Simulation summary

| formula | space group | system | method | remark | theoretical bandgap [eV] | lab value |
|---|---|---|---|---|---|---|
| PbSnMgTe3 | Imm2 | +2% biaxial strain in the (100) plane | GW (G0W0@HSE06) | - | 0.47 | - |
| CdSn₂S₃ | I4/mmm, no. 139 | I4mm atomic arrangement | DFT-LDA | - | 0.00 | - |
| Ti₂S₃Te | P3m1, no. 156 | - | HSE06+D3(BJ) | - | 0.00 | - |
| CaF2 | Fm-3m | +1% uniaxial strain along [111], other dimensions held | HSE | - | 9.29 | unstrained CaF2 (Fm-3m): band gap = 11.8 eV |
| ScNiBi₂ | P4/nmm, no. 129 | at a pressure of 1 GPa | DFT-LDA | - | 0.00 | - |
| Rb₂K₂ZnP₂ | R-3m, no. 166 | +3.6% [1-100] uniaxial strain | HSE | - | 1.40 | - |
| Ga₃AlPAs₃ | P3m1, no. 156 | under biaxial strain of +1% in the (10-10) plane | B3PW91 | - | 1.98 | - |
| UIr6Ge6 | P6/mmm | - | HSE | not the ground state | 0.00 | - |
| PdAu₂Zn₂ | R-3m, no. 166 | - | r²SCAN | - | 0.00 | - |
| Sc₈In₂AlGa | Imm2, no. 44 | under biaxial strain of +1.5% in the (100) plane | HSE | - | 0.00 | - |
| Pb₂ZnSTe₂ | I4/mmm, no. 139 | - | HSE | - | 0.82 | - |
| CuInSnSe₄ | Imma, no. 74 | same cell size and shape as CuInSnS₄ | r²SCAN | - | 0.35 | unstrained CuInSnSe4 (tetragonal): band gap = 0.71 eV |